We ran DFT (PBEsol) on LiRhAl2 (Fm-3m) and found that its elastic stiffness coefficient c44 is 101.9 GPa, its νH is 0.287, its vL (polycrystal) is 6.469 km s⁻¹, its isotropic aggregate VS is 3.533 km s⁻¹ and its elastic-constant Debye temperature TD is 492.5 K.

We ran PET-OMAD-S (machine-learned potential) on InSb (Immm) and found that its cell volume per atom is 26.6 Å^3/atom. When InSb (F-43m) is measured, the volume is 33.98 Å³/atom (diffraction).

We ran DFT (PBE) on CuMnSb (I-4m2) (-2% (001) biaxial strain) and found that its relative change in the (001) interplanar spacing is 2.646 %.

When CoNiAl2 (P4/mmm) is calculated with DFT-LDA, the mean density of states in a window of roughly ±0.2 eV centred on EF is 0.546 states/eV per atom and the Fermi velocity averaged over the Fermi surface is 3.963 10⁵ m/s.